DFT results

crystal; symmetry; case; experimental value; method; remark; result
wurtzite ZnO; P63mc; -0.75% uniaxial strain along [11-20]; "unstrained ZnO (wurtzite, P63mc): a = 3.25 Å (bulk); unstrained ZnO (zincite, P63mc): density = 5.66 g/cm³ (293 K)"; GGA-PBEsol; -; "lattice constant a 3.232 Å; lattice constant c 5.225 Å; density 5.748 g/cm³; mean distance to the nearest neighbour 1.967 Å; shortest distance from O to its first shell of neighbours 1.967 Å; longest distance from O to its first shell of neighbours 1.974 Å"
PbFe₂HfO₆; R3; -; -; GGA-PBE; -; theoretical band gap 1.00 eV
Mg₄SnGeSi₂N₈; P1; -; -; HSEsol; -; theoretical smallest direct gap 4.032 eV
TiC; P6₃mc; -; TiC (Fm-3m): volume = 10.13 Å³/atom (diffraction); GGA-PBE; -; volume 11.9 Å³ per atom
Ta₃NbC₄; Pmmm; -; -; revTPSS; doubtful; density of states within about 0.2 eV of the Fermi level 0.310 states/eV per atom
alpha-MgSO₄; -; (001) in-plane biaxial strain of -1.5%, no out-of-plane cell relaxation; -; rev-vdW-DF2; -; electron effective mass 0.49 electron masses
GeSiO₄; Cmmm; strained +1.5% in shear between [001] and [010]; -; r²SCAN; -; "energy relative to the unstrained cell 1.032 meV/atom; shear stress 2.588 GPa"
LiAgCl₂; P4/mmm; -; -; GW (G0W0@PBE); -; theoretical band gap 2.84 eV